Calculated properties

compound  symmetry  functional  remark  result  measured
HfSSe  P3m1  MACE-MPA-0+D3(BJ) (machine-learned potential)  -  C44 9.99 GPa; Poisson's ratio (Voigt–Reuss–Hill average) 0.217  -
MoNb2VSi8  P4/mmm  PET-OMat-S (machine-learned potential)  -  C44 161.2 GPa  -
YCd4AsO4  P4/mmm  SevenNet-l3i5 (machine-learned potential)  -  C44 21.27 GPa; Poisson's ratio (Voigt–Reuss–Hill average) 0.342; polycrystalline longitudinal sound velocity 4.287 km s⁻¹; aggregate shear-wave velocity VS 2.101 km s⁻¹; Debye temperature from elastic constants 271.6 K  -
Na2KBN2  I4/mmm  PET-OMat-S (machine-learned potential)  -  C44 1.37 GPa  -
BiSnCuAg  P3m1  PET-OMat-S (machine-learned potential)  -  C44 18.46 GPa; Poisson's ratio (Voigt–Reuss–Hill average) 0.382; polycrystalline longitudinal sound velocity 2.861 km s⁻¹; aggregate shear-wave velocity VS 1.250 km s⁻¹; Debye temperature from elastic constants 147.4 K  -
Hg5S4Se  R3m  Stillinger-Weber (force field)  -  C44 20.71 GPa  -
lonsdaleite germanium  -  GFN1-xTB (tight binding)  -  C44 27.03 GPa; Poisson's ratio (Voigt–Reuss–Hill average) 0.303; HV (empirical estimate) 4.774 GPa; polycrystalline longitudinal sound velocity 4.756 km s⁻¹; aggregate shear-wave velocity VS 2.526 km s⁻¹; Debye temperature from elastic constants 290.0 K  Ge (3-layer polytype, Fd-3m): Debye temperature = 360 K (calorimetric, fitted where Cm = half of 3R); Ge (Fd-3m): Poisson's ratio = 0.207 (isotropic average of measured elastic constants), Knoop hardness = 7.65 GPa, longitudinal speed of sound = 5400 m/s (low frequency), transverse speed of sound = 3.1 km/s (293 K)
KHgSb  P63/mmc  PBE+D3(BJ)  doubtful: it relaxed to a cell whose proportions differ from the given one's by over 8%  C44 18.00 GPa; Poisson's ratio (Voigt–Reuss–Hill average) 0.226; polycrystalline longitudinal sound velocity 2.977 km s⁻¹; aggregate shear-wave velocity VS 1.772 km s⁻¹; Debye temperature from elastic constants 185.1 K  -
tetragonal La2CoO4  I4/mmm  CHGNet 0.3.0 (machine-learned potential)  -  C44 22.59 GPa; Poisson's ratio (Voigt–Reuss–Hill average) 0.352; polycrystalline longitudinal sound velocity 4.873 km s⁻¹; aggregate shear-wave velocity VS 2.328 km s⁻¹; Debye temperature from elastic constants 318.8 K  -
SnC  P63mc  PET-OMat-S (machine-learned potential)  -  C44 79.32 GPa  -
fcc gold  -  DFT (PBE)  -  C44 27.26 GPa  C44 = 42.6 GPa (single crystal, 300 K)
Pd4Al3Ga  R3  PET-MAD-S 1.6 (machine-learned potential)  -  C44 63.09 GPa; Poisson's ratio (Voigt–Reuss–Hill average) 0.305; polycrystalline longitudinal sound velocity 5.212 km s⁻¹; aggregate shear-wave velocity VS 2.761 km s⁻¹; Debye temperature from elastic constants 376.8 K  -
Co3Hf3Ge2Si  P-6  SevenNet-0 (machine-learned potential)  -  C44 66.82 GPa; Poisson's ratio (Voigt–Reuss–Hill average) 0.367; polycrystalline longitudinal sound velocity 4.569 km s⁻¹; aggregate shear-wave velocity VS 2.091 km s⁻¹; Debye temperature from elastic constants 284.5 K  -
HfTaNb2N4  P3m1  PET-MAD-S 1.6 (machine-learned potential)  -  C44 175.2 GPa  -
rutile tin dioxide  -  CHGNet 0.3.0 (machine-learned potential)  -  C44 54.10 GPa; Poisson's ratio (Voigt–Reuss–Hill average) 0.334  C44 = 103.1 GPa (cassiterite (rutile structure), 298 K), Poisson's ratio = 0.29 (single crystal, Voigt-Reuss-Hill average of ultrasonic elastic constants)
Hf2CSi  R-3m  PET-OMat-S (machine-learned potential)  -  C44 66.59 GPa; Poisson's ratio (Voigt–Reuss–Hill average) 0.315; polycrystalline longitudinal sound velocity 4.874 km s⁻¹; aggregate shear-wave velocity VS 2.535 km s⁻¹; Debye temperature from elastic constants 337.6 K  -
ordered Y3In0.5Al0.5N4  P-42m  PET-OMAD-S (machine-learned potential)  -  C44 44.33 GPa; Poisson's ratio (Voigt–Reuss–Hill average) 0.376; polycrystalline longitudinal sound velocity 5.789 km s⁻¹; aggregate shear-wave velocity VS 2.579 km s⁻¹; Debye temperature from elastic constants 340.4 K  -
Sn3MgO4  P4mm  MACE-MPA-0+D3(BJ) (machine-learned potential)  doubtful: the cell is unstable against strain in DFT  C44 7.87 GPa; Poisson's ratio (Voigt–Reuss–Hill average) 0.332  -
Pt  Fm-3m  vdW-DF-cx  -  C44 78.36 GPa  C44 = 76.5 GPa (single crystal, 300 K)
SnPbSSe  R3m  DFT-LDA  -  C44 55.95 GPa; Poisson's ratio (Voigt–Reuss–Hill average) 0.254; polycrystalline longitudinal sound velocity 3.891 km s⁻¹; aggregate shear-wave velocity VS 2.234 km s⁻¹; Debye temperature from elastic constants 252.5 K  -
Al3PAsSb  P3m1  PET-OMat-S (machine-learned potential)  -  C44 31.38 GPa; Poisson's ratio (Voigt–Reuss–Hill average) 0.261; HV (empirical estimate) 5.364 GPa; polycrystalline longitudinal sound velocity 5.631 km s⁻¹; aggregate shear-wave velocity VS 3.204 km s⁻¹; Debye temperature from elastic constants 364.2 K  -
Al2GaIn3Sb6  P3m1  PET-OMat-S (machine-learned potential)  -  C44 18.78 GPa; Poisson's ratio (Voigt–Reuss–Hill average) 0.281; HV (empirical estimate) 3.201 GPa; polycrystalline longitudinal sound velocity 3.740 km s⁻¹; aggregate shear-wave velocity VS 2.062 km s⁻¹; Debye temperature from elastic constants 212.7 K  -
B2 ZnY  -  DFT (PBEsol)  -  C44 47.29 GPa; Poisson's ratio (Voigt–Reuss–Hill average) 0.277; polycrystalline longitudinal sound velocity 4.401 km s⁻¹; aggregate shear-wave velocity VS 2.443 km s⁻¹; Debye temperature from elastic constants 290.2 K  C44 = 47.3 GPa (single crystal, single-crystal measurement), Debye temperature = 306.8 K (single crystal, from elastic constants, single-crystal elastic constants)
Sn2CGe  P-4m2  PET-OMat-S (machine-learned potential)  -  C44 42.50 GPa; Poisson's ratio (Voigt–Reuss–Hill average) 0.292; HV (empirical estimate) 4.796 GPa; polycrystalline longitudinal sound velocity 4.279 km s⁻¹; aggregate shear-wave velocity VS 2.319 km s⁻¹; Debye temperature from elastic constants 272.3 K  -